{"formula": "MoVS4", "sg": "Cm", "case": "sheet, 2 layers", "xc": "r²SCAN", "work function φ [eV]": 6.17}
{"formula": "TaAlSi", "sg": "P3212", "case": "(0001) surface, 13.5 Å film", "xc": "r²SCAN", "work function φ [eV]": 3.90}
{"formula": "Co₄Pt₅Ni intermetallic", "sg": "P4/mmm, No. 123", "case": "(110) slab, 3.8 Å thin film", "xc": "r²SCAN", "work function φ [eV]": 5.21}
{"formula": "Pb2CdTe3", "sg": "Immm", "case": "(001) surface, 6.6 Å film", "xc": "PBEsol", "work function φ [eV]": 4.27}
{"formula": "Rb₄PtAs₂ (rubidium platinum arsenide)", "sg": "R-3m, No. 166", "case": "(11-20) slab, 8.7 Å thin film", "xc": "AM05", "work function φ [eV]": 1.75}
{"formula": "Hf₂RuSi₂ (hafnium ruthenium silicide)", "sg": "P4/mbm, No. 127", "case": "(100) slab, 12.5 Å thin film", "xc": "HSE12s", "work function φ [eV]": 4.19}
{"formula": "Ir2Si", "sg": "Pnma", "case": "(100) surface, 10.5 Å film", "xc": "r2SCAN+SOC", "work function φ [eV]": 4.94}
{"formula": "Ca₈Rh intermetallic", "sg": "Fm-3m, No. 225", "case": "(111) slab, 19.1 Å thin film", "xc": "HSE06", "work function φ [eV]": 2.84}
{"formula": "ThZn₄ intermetallic", "sg": "I4/mmm, No. 139", "case": "(100) slab, 6.3 Å thin film", "xc": "r2SCAN+SOC", "work function φ [eV]": 4.02}
{"formula": "SrMg₂PtGa intermetallic", "case": "(100) thin film, thickness ~9 Å, In replacing the outermost Ga atoms", "xc": "AM05", "work function φ [eV]": 2.83}
{"formula": "Au₂Sb (gold antimonide)", "sg": "P6₃/mmc, No. 194", "case": "(11-20) slab, 4.2 Å thin film", "xc": "HSE06", "remark": "doubtful", "work function φ [eV]": 4.85}
{"formula": "MgPtIn intermetallic", "case": "(100) thin film, thickness ~14 Å, Ga replacing the outermost In atoms", "xc": "PBEsol", "work function φ [eV]": 3.92}
{"formula": "KAgF₅ (potassium silver fluoride)", "sg": "C2/m, No. 12", "case": "(100) slab, 8.5 Å thin film", "xc": "mBEEF", "work function φ [eV]": 9.18}
{"formula": "MoFePtNi intermetallic", "sg": "I-4m2, No. 119", "case": "(100) slab, 7.2 Å thin film", "xc": "r²SCAN", "remark": "doubtful", "work function φ [eV]": 4.65}
{"formula": "PtCu₂Al₂ intermetallic", "sg": "P3m1, No. 156", "case": "(11-20) slab, 4.1 Å thin film", "xc": "HISS+SOC", "work function φ [eV]": 4.48}
{"formula": "Sc₅SbTe₄", "sg": "I4/m, No. 87", "case": "(100) slab, 9.2 Å thin film", "xc": "r2SCAN+rVV10", "work function φ [eV]": 3.26}
{"formula": "CaScSe₂ (calcium scandium selenide)", "sg": "R-3m, No. 166", "case": "(10-10) slab, 6.8 Å thin film", "xc": "r2SCAN+SOC", "work function φ [eV]": 3.66}
{"formula": "DyTiGe", "case": "(001) film, about 8 Å thick, with Sc for the outermost Dy", "xc": "rev-vdW-DF2+U", "work function φ [eV]": 3.53}
{"formula": "LaRhGe₂ (lanthanum rhodium germanide)", "sg": "Cmcm, No. 63", "case": "(001) slab, 6.5 Å thin film", "xc": "r2SCAN+D3(BJ)-ATM", "work function φ [eV]": 3.89}
{"formula": "Pt4AgCu5", "case": "(101) film, about 8 Å thick ({501} on the underlying tetragonal axes), with Ru for the outermost Cu", "xc": "PBEsol", "work function φ [eV]": 5.02}
{"formula": "YbRu₂Si₂ (ytterbium ruthenium silicide)", "case": "(100) thin film, approximately 8 Å thick", "xc": "LDA", "work function φ [eV]": 4.57}
{"formula": "AgSn₄Sb₅ (silver tin antimonide)", "sg": "I4/mmm, No. 139", "case": "(100) slab, 8.5 Å thin film", "xc": "HSE06", "work function φ [eV]": 4.55}
{"formula": "Ti₃Co₂Cu₃ intermetallic", "sg": "P-62m, No. 189", "case": "(10-10) slab, 5.6 Å thin film", "xc": "WC", "work function φ [eV]": 3.63}
{"formula": "BaZrIr intermetallic", "sg": "P4/nmm, No. 129", "case": "(100) slab, 11.7 Å thin film", "xc": "r2SCAN+SOC", "work function φ [eV]": 2.74}
{"formula": "Sc3GeN", "sg": "P4/mbm", "case": "(101) surface, 5.3 Å film", "xc": "r²SCAN", "work function φ [eV]": 2.87}
{"formula": "YRhAu₂ intermetallic", "sg": "I4/mmm, No. 139", "case": "(100) slab, 8.0 Å thin film", "xc": "LDA", "work function φ [eV]": 4.24}
{"formula": "AA-stacked graphite (C)", "case": "2D form, 2-layer", "xc": "r²SCAN", "remark": "doubtful", "work function φ [eV]": 4.29, "measured": "C (graphene): work function 4.5 eV (monolayer, pristine, undoped)"}
{"formula": "Nb₂W₂Mo₃ intermetallic", "sg": "C2/m, No. 12", "case": "(100) slab, 5.0 Å thin film", "xc": "vdW-DF-cx", "work function φ [eV]": 3.72}
{"formula": "ScMoO₂ (scandium molybdenum oxide)", "sg": "R-3m, No. 166", "case": "(11-20) slab, 7.6 Å thin film", "xc": "r²SCAN", "work function φ [eV]": 1.96}
{"formula": "Ni₆In₂C (nickel indium carbide)", "sg": "Fm-3m, No. 225", "case": "(111) slab, 8.6 Å thin film", "xc": "r2SCAN+rVV10", "work function φ [eV]": 4.93}
{"formula": "1T'-WTe₂", "sg": "P2₁/m, No. 11", "case": "2D form, 4-layer", "xc": "rev-vdW-DF2", "work function φ [eV]": 4.70, "measured": "WTe2 (Pmn21): work function 4.9 eV ((001) face, laser ARPES)"}
{"formula": "NbO (niobium oxide)", "case": "(110) thin film, thickness ~10 Å, W replacing the outermost Nb atoms", "xc": "LDA", "work function φ [eV]": 4.41}